Calculated properties

We ran r2SCAN on Hf1 Sc1 W4 (space group F4̄3m) and found that its average volume per atom is 18.2 Å³ per atom.

When Al3 Ga4 P3 Sb4 (space group R3m) is calculated with r2SCAN+D3(BJ), the average volume per atom is 24.9 Å³ per atom.

When As2 Se3 (space group P3̄m1) ((0001) plane strained biaxially by +0.8%) is calculated with optB86b-vdW, the average volume per atom is 23.8 Å³ per atom. As measured, unstrained As2 Se3 (P21/c) has a volume of 25.62 Å³/atom (diffraction).

We ran r2SCAN on K2PbSnSb2 (space group P3m1) and found that its average volume per atom is 37.5 Å³ per atom.

We ran r2SCAN on V1 W3 (space group Cmcm) and found that its average volume per atom is 15.2 Å³ per atom.

We ran MACE-MPA-0 (machine-learned potential) on Pb1 Se2 (space group I4/mcm) (P = 1.5 GPa) and found that its average volume per atom is 26.6 Å³ per atom.

We ran LDA on ordered NaSn₀.₅Ge₀.₅Cl₃ (space group R3) (uniaxial [11̄00] strain of -1%) and found that its average volume per atom is 25.1 Å³ per atom.

When InGa3PSb2As (space group Pmm2) (-3% uniaxial strain along [001]) is calculated with r2SCAN+D3(BJ)-ATM, the average volume per atom is 25.9 Å³ per atom.

When Co2AlGe2 (space group P-3m1) (-2% biaxial strain in the (0001) plane) is calculated with HSEsol+SOC, the average volume per atom is 12.4 Å³ per atom.

We ran GAM on ordered CuIn₀.₅Al₀.₅Se₀.₅S₁.₅ (space group P1) and found that its average volume per atom is 22.0 Å³ per atom.

We ran PET-OMAD-S (machine-learned potential) on Ag3 Sb1 Te3 (space group R3c) and found that its average volume per atom is 27.5 Å³ per atom.

We ran MACE-MPA-0 (machine-learned potential) on Ag1 Al1 Sr1 Zn2 (space group Imm2) and found that its average volume per atom is 21.8 Å³ per atom.

We ran r2SCAN on B2 W1 (space group R3̄m) and found that its average volume per atom is 9.1 Å³ per atom. As measured, B2 W1 (P6/mmm) has a volume of 8.03 Å³/atom (diffraction).

When Ag4 Sb1 Sn1 (space group P4/mmm) is calculated with r2SCAN+SOC, the average volume per atom is 20.4 Å³ per atom.

When Ga2 S2 Se1 (space group Cc) ((001) plane strained biaxially by -1%) is calculated with PBEsol, the average volume per atom is 22.2 Å³ per atom.

When Al1 Au1 (space group P6̄m2) is calculated with PET-OMAD-S (machine-learned potential), the average volume per atom is 18.2 Å³ per atom.